First-principles data

With r2SCAN meta-GGA, we obtain for half-Heusler MgPdSb (remark: metallic, and in good metals electrons carry most of the heat) an electronic part of the thermal conductivity at 300 K derived from the electrical resistivity via the W–F law of 71 W/(m K), a Pugh ratio (K/G) of 2.84, a compressional wave velocity of 4.45 km/s, a transverse elastic wave velocity v_t of 2.18 km/s, a v_m of 2.45 km/s, a Debye temperature of 265 K and a κ_L,min of 0.65 W/(m K). In the lab, it shows a Debye temperature of 282 K (polycrystal, calorimetric, low-temperature heat capacity). Calculations on Ti6ON2 [P-31m] with r2SCAN meta-GGA (remark: metallic, and in good metals electrons carry most of the heat) yield an electronic part of the thermal conductivity at 300 K derived from the electrical resistivity via the W–F law of 15 W/(m K), a Pugh ratio (K/G) of 1.86, a compressional wave velocity of 8.14 km/s, a transverse elastic wave velocity v_t of 4.56 km/s, a v_m of 5.07 km/s, a Debye temperature of 655 K and a κ_L,min of 1.8 W/(m K). Calculations on Ir3Se8 [R-3] with r2SCAN meta-GGA (remark: metallic, and in good metals electrons carry most of the heat) yield an electronic part of the thermal conductivity at 300 K derived from the electrical resistivity via the W–F law of 4.3 W/(m K), a Pugh ratio (K/G) of 1.53, a compressional wave velocity of 4.42 km/s, a transverse elastic wave velocity v_t of 2.61 km/s, a v_m of 2.89 km/s, a Debye temperature of 318 K and a κ_L,min of 0.73 W/(m K). Calculations on YAu [Cmcm] with r2SCAN meta-GGA (remark: metallic, and in good metals electrons carry most of the heat) yield an electronic contribution to the thermal conductivity (WF law, PBEsol with SOC, 300 K) of 23 W/(m K), a Pugh ratio (K/G) of 5.05, a compressional wave velocity of 3.37 km/s, a transverse elastic wave velocity v_t of 1.33 km/s, a v_m of 1.51 km/s, a Debye temperature of 156 K and a κ_L,min of 0.41 W/(m K). Calculations on hexagonal Li₂IrSi₃ [P6₃/mmc] with r2SCAN meta-GGA (remark: metallic, and in good metals electrons carry most of the heat) yield an electronic part of the thermal conductivity at 300 K derived from the electrical resistivity via the W–F law of 23 W/(m K), a Pugh ratio (K/G) of 1.59, a compressional wave velocity of 6.30 km/s, a transverse elastic wave velocity v_t of 3.69 km/s, a v_m of 4.09 km/s, a Debye temperature of 504 K and a κ_L,min of 1.3 W/(m K). Experiment gives it a Debye temperature of 486 K (polycrystal, calorimetric, T^3 term of normal-state heat capacity below 7 K). Calculations on TbAl2Ge2 [P-3m1] with r2SCAN meta-GGA (remark: metallic, and in good metals electrons carry most of the heat) yield an electronic part of the thermal conductivity at 300 K derived from the electrical resistivity via the W–F law of 40 W/(m K), a Pugh ratio (K/G) of 1.95, a compressional wave velocity of 4.82 km/s, a transverse elastic wave velocity v_t of 2.66 km/s, a v_m of 2.97 km/s, a Debye temperature of 322 K and a κ_L,min of 0.75 W/(m K). Calculations on orthorhombic AlZr₆N₄ [Cmcm] with r2SCAN meta-GGA (remark: metallic, and in good metals electrons carry most of the heat) yield an electronic part of the thermal conductivity at 300 K derived from the electrical resistivity via the W–F law of 11 W/(m K), a Pugh ratio (K/G) of 1.67, a compressional wave velocity of 7.16 km/s, a transverse elastic wave velocity v_t of 4.13 km/s, a v_m of 4.59 km/s, a Debye temperature of 561 K and a κ_L,min of 1.5 W/(m K). With r2SCAN meta-GGA, we obtain for Ta2GaC MAX phase [P63/mmc] (remark: metallic, and in good metals electrons carry most of the heat) an electronic part of the thermal conductivity at 300 K derived from the electrical resistivity via the W–F law of 38 W/(m K), a Pugh ratio (K/G) of 1.73, a compressional wave velocity of 5.36 km/s, a transverse elastic wave velocity v_t of 3.06 km/s, a v_m of 3.40 km/s, a Debye temperature of 419 K and a κ_L,min of 1.1 W/(m K). With r2SCAN meta-GGA, we obtain for ZrTa3C4 [I4/mmm] (remark: metallic, and in good metals electrons carry most of the heat) a Wiedemann–Franz estimate of the electron thermal conductivity in PBEsol at 300 K of 43 W/(m K), a Pugh ratio (K/G) of 1.42, a compressional wave velocity of 7.02 km/s, a transverse elastic wave velocity v_t of 4.23 km/s, a v_m of 4.68 km/s, a Debye temperature of 617 K and a κ_L,min of 1.7 W/(m K). With r2SCAN meta-GGA, we obtain for trigonal Pt₂Au [P3̄m1] (remark: metallic, and in good metals electrons carry most of the heat) an electronic part of the thermal conductivity at 300 K derived from the electrical resistivity via the W–F law of 70 W/(m K), a Pugh ratio (K/G) of 5.16, a compressional wave velocity of 3.76 km/s, a transverse elastic wave velocity v_t of 1.48 km/s, a v_m of 1.67 km/s, a Debye temperature of 198 K and a κ_L,min of 0.59 W/(m K). With r2SCAN+rVV10, we obtain for rhombohedral Sn₄As₃ [R3̄m] (remark: metallic, and in good metals electrons carry most of the heat) an electronic part of the thermal conductivity (WF law, r2SCAN, 300 K) of 31 W/(m K), a Pugh ratio (K/G) of 1.46, a compressional wave velocity of 3.97 km/s, a transverse elastic wave velocity v_t of 2.38 km/s, a v_m of 2.63 km/s, a Debye temperature of 268 K and a κ_L,min of 0.57 W/(m K). Calculations on tetragonal Sc₄CS₃ [I4/mmm] with r2SCAN meta-GGA (remark: metallic, and in good metals electrons carry most of the heat) yield an electronic part of the thermal conductivity at 300 K derived from the electrical resistivity via the W–F law of 21 W/(m K), a Pugh ratio (K/G) of 1.38, a compressional wave velocity of 7.78 km/s, a transverse elastic wave velocity v_t of 4.72 km/s, a v_m of 5.22 km/s, a Debye temperature of 609 K and a κ_L,min of 1.5 W/(m K). With r2SCAN+rVV10, we obtain for trigonal La₃As₂Te [P3̄m1] (remark: metallic, and in good metals electrons carry most of the heat) an electronic part of the thermal conductivity (WF law, r2SCAN, 300 K) of 29 W/(m K), a Pugh ratio (K/G) of 1.73, a compressional wave velocity of 4.38 km/s, a transverse elastic wave velocity v_t of 2.50 km/s, a v_m of 2.78 km/s, a Debye temperature of 264 K and a κ_L,min of 0.53 W/(m K). Calculations on rhombohedral Zr₂ZnN [R3̄m] with r2SCAN meta-GGA (remark: metallic, and in good metals electrons carry most of the heat) yield an electronic part of the thermal conductivity at 300 K derived from the electrical resistivity via the W–F law of 19 W/(m K), a Pugh ratio (K/G) of 1.83, a compressional wave velocity of 5.90 km/s, a transverse elastic wave velocity v_t of 3.32 km/s, a v_m of 3.69 km/s, a Debye temperature of 436 K and a κ_L,min of 1.1 W/(m K). Calculations on ZrTiW [Imma] with r2SCAN meta-GGA (remark: metallic, and in good metals electrons carry most of the heat) yield an electronic part of the thermal conductivity at 300 K derived from the electrical resistivity via the W–F law of 11 W/(m K), a Pugh ratio (K/G) of 4.37, a compressional wave velocity of 4.59 km/s, a transverse elastic wave velocity v_t of 1.92 km/s, a v_m of 2.17 km/s, a Debye temperature of 244 K and a κ_L,min of 0.67 W/(m K). Calculations on eta-carbide-type Ti₃Zn₃O with r2SCAN meta-GGA (remark: metallic, and in good metals electrons carry most of the heat) yield an electronic part of the thermal conductivity at 300 K derived from the electrical resistivity via the W–F law of 6.1 W/(m K), a Pugh ratio (K/G) of 1.55, a compressional wave velocity of 6.57 km/s, a transverse elastic wave velocity v_t of 3.87 km/s, a v_m of 4.29 km/s, a Debye temperature of 540 K and a κ_L,min of 1.4 W/(m K). With r2SCAN meta-GGA, we obtain for MgPdZn2 [I4/mmm] (remark: metallic, and in good metals electrons carry most of the heat) an electronic part of the thermal conductivity at 300 K derived from the electrical resistivity via the W–F law of 96 W/(m K), a Pugh ratio (K/G) of 2.44, a compressional wave velocity of 4.73 km/s, a transverse elastic wave velocity v_t of 2.43 km/s, a v_m of 2.73 km/s, a Debye temperature of 331 K and a κ_L,min of 0.89 W/(m K). With r2SCAN meta-GGA, we obtain for tetragonal YCo₂B₂ [I4/mmm] (remark: metallic, and in good metals electrons carry most of the heat) an electronic part of the thermal conductivity at 300 K derived from the electrical resistivity via the W–F law of 58 W/(m K), a Pugh ratio (K/G) of 1.35, a compressional wave velocity of 6.90 km/s, a transverse elastic wave velocity v_t of 4.21 km/s, a v_m of 4.65 km/s, a Debye temperature of 609 K and a κ_L,min of 1.6 W/(m K). Calculations on RhBi3 [Pnma] with r2SCAN+rVV10 (remark: metallic, and in good metals electrons carry most of the heat) yield an electronic part of the thermal conductivity (WF law, r2SCAN, 300 K) of 8.5 W/(m K), a Pugh ratio (K/G) of 2.77, a compressional wave velocity of 2.55 km/s, a transverse elastic wave velocity v_t of 1.26 km/s, a v_m of 1.41 km/s, a Debye temperature of 140 K and a κ_L,min of 0.31 W/(m K). With r2SCAN meta-GGA, we obtain for tetragonal W₂Mo₃ [I4/mmm] (remark: metallic, and in good metals electrons carry most of the heat) an electronic part of the thermal conductivity at 300 K derived from the electrical resistivity via the W–F law of 130 W/(m K), a Pugh ratio (K/G) of 2.08, a compressional wave velocity of 5.89 km/s, a transverse elastic wave velocity v_t of 3.19 km/s, a v_m of 3.56 km/s, a Debye temperature of 423 K and a κ_L,min of 1.1 W/(m K). Calculations on tetragonal LaMgCuGa₂ [I4̄m2] with r2SCAN meta-GGA (remark: metallic, and in good metals electrons carry most of the heat) yield an electronic part of the thermal conductivity at 300 K derived from the electrical resistivity via the W–F law of 36 W/(m K), a Pugh ratio (K/G) of 1.64, a compressional wave velocity of 4.68 km/s, a transverse elastic wave velocity v_t of 2.71 km/s, a v_m of 3.01 km/s, a Debye temperature of 328 K and a κ_L,min of 0.75 W/(m K). With r2SCAN meta-GGA, we obtain for tetragonal LaNi₂P₂ [I4/mmm] (remark: metallic, and in good metals electrons carry most of the heat) an electronic part of the thermal conductivity at 300 K derived from the electrical resistivity via the W–F law of 18 W/(m K), a Pugh ratio (K/G) of 2.04, a compressional wave velocity of 5.05 km/s, a transverse elastic wave velocity v_t of 2.75 km/s, a v_m of 3.07 km/s, a Debye temperature of 362 K and a κ_L,min of 0.92 W/(m K). Experiment gives it a Debye temperature of 426 K (ThCr2Si2-type body-centred tetragonal, ceramic, calorimetric, low-temperature heat capacity). Calculations on rhombohedral Sc₂SbTe [R3m] with r2SCAN+rVV10 (remark: metallic, and in good metals electrons carry most of the heat) yield an electronic part of the thermal conductivity (WF law, r2SCAN, 300 K) of 13 W/(m K), a Pugh ratio (K/G) of 1.75, a compressional wave velocity of 4.69 km/s, a transverse elastic wave velocity v_t of 2.67 km/s, a v_m of 2.97 km/s, a Debye temperature of 301 K and a κ_L,min of 0.65 W/(m K). With r2SCAN meta-GGA, we obtain for tetragonal YTiSi [P4/nmm] (remark: metallic, and in good metals electrons carry most of the heat) an electronic part of the thermal conductivity at 300 K derived from the electrical resistivity via the W–F law of 11 W/(m K), a Pugh ratio (K/G) of 1.54, a compressional wave velocity of 6.28 km/s, a transverse elastic wave velocity v_t of 3.70 km/s, a v_m of 4.11 km/s, a Debye temperature of 445 K and a κ_L,min of 1.0 W/(m K). With r2SCAN meta-GGA, we obtain for Pt2Mo-type MoNi₂ (remark: metallic, and in good metals electrons carry most of the heat) an electronic part of the thermal conductivity at 300 K derived from the electrical resistivity via the W–F law of 45 W/(m K), a Pugh ratio (K/G) of 2.49, a compressional wave velocity of 6.33 km/s, a transverse elastic wave velocity v_t of 3.24 km/s, a v_m of 3.63 km/s, a Debye temperature of 471 K and a κ_L,min of 1.4 W/(m K). Calculations on LaPdPb [P-62m] with r2SCAN meta-GGA (remark: metallic, and in good metals electrons carry most of the heat) yield an electronic part of the thermal conductivity at 300 K derived from the electrical resistivity via the W–F law of 14 W/(m K), a Pugh ratio (K/G) of 2.27, a compressional wave velocity of 3.57 km/s, a transverse elastic wave velocity v_t of 1.88 km/s, a v_m of 2.10 km/s, a Debye temperature of 214 K and a κ_L,min of 0.48 W/(m K). Calculations on tetragonal PrOs₂Si₂ [I4/mmm] with r2SCAN meta-GGA (remark: metallic, and in good metals electrons carry most of the heat) yield an electronic part of the thermal conductivity at 300 K derived from the electrical resistivity via the W–F law of 47 W/(m K), a Pugh ratio (K/G) of 1.61, a compressional wave velocity of 5.03 km/s, a transverse elastic wave velocity v_t of 2.93 km/s, a v_m of 3.25 km/s, a Debye temperature of 372 K and a κ_L,min of 0.90 W/(m K). Calculations on rhombohedral BaCaCuGa [R3m] with r2SCAN+rVV10 (remark: metallic, and in good metals electrons carry most of the heat) yield an electronic part of the thermal conductivity (WF law, r2SCAN, 300 K) of 12 W/(m K), a Pugh ratio (K/G) of 2.33, a compressional wave velocity of 2.85 km/s, a transverse elastic wave velocity v_t of 1.49 km/s, a v_m of 1.67 km/s, a Debye temperature of 156 K and a κ_L,min of 0.32 W/(m K). With r2SCAN meta-GGA, we obtain for hexagonal LaAg₂Al₃ [P6/mmm] (remark: metallic, and in good metals electrons carry most of the heat) an electronic part of the thermal conductivity at 300 K derived from the electrical resistivity via the W–F law of 42 W/(m K), a Pugh ratio (K/G) of 1.72, a compressional wave velocity of 5.12 km/s, a transverse elastic wave velocity v_t of 2.93 km/s, a v_m of 3.26 km/s, a Debye temperature of 358 K and a κ_L,min of 0.83 W/(m K). Calculations on hexagonal Hf₄GaAsN₂ [P6̄m2] with r2SCAN meta-GGA (remark: metallic, and in good metals electrons carry most of the heat) yield an electronic part of the thermal conductivity at 300 K derived from the electrical resistivity via the W–F law of 16 W/(m K), a Pugh ratio (K/G) of 1.61, a compressional wave velocity of 5.17 km/s, a transverse elastic wave velocity v_t of 3.01 km/s, a v_m of 3.34 km/s, a Debye temperature of 400 K and a κ_L,min of 1.0 W/(m K). Calculations on orthorhombic Y₂PtAg [Amm2] with r2SCAN meta-GGA (remark: metallic, and in good metals electrons carry most of the heat) yield an electronic part of the thermal conductivity at 300 K derived from the electrical resistivity via the W–F law of 36 W/(m K), a Pugh ratio (K/G) of 3.26, a compressional wave velocity of 3.82 km/s, a transverse elastic wave velocity v_t of 1.78 km/s, a v_m of 2.01 km/s, a Debye temperature of 209 K and a κ_L,min of 0.50 W/(m K). Calculations on tetragonal Zr₃Au₂In [P4/mmm] with r2SCAN meta-GGA (remark: metallic, and in good metals electrons carry most of the heat) yield an electronic part of the thermal conductivity at 300 K derived from the electrical resistivity via the W–F law of 21 W/(m K), a Pugh ratio (K/G) of 2.86, a compressional wave velocity of 3.95 km/s, a transverse elastic wave velocity v_t of 1.93 km/s, a v_m of 2.17 km/s, a Debye temperature of 236 K and a κ_L,min of 0.58 W/(m K).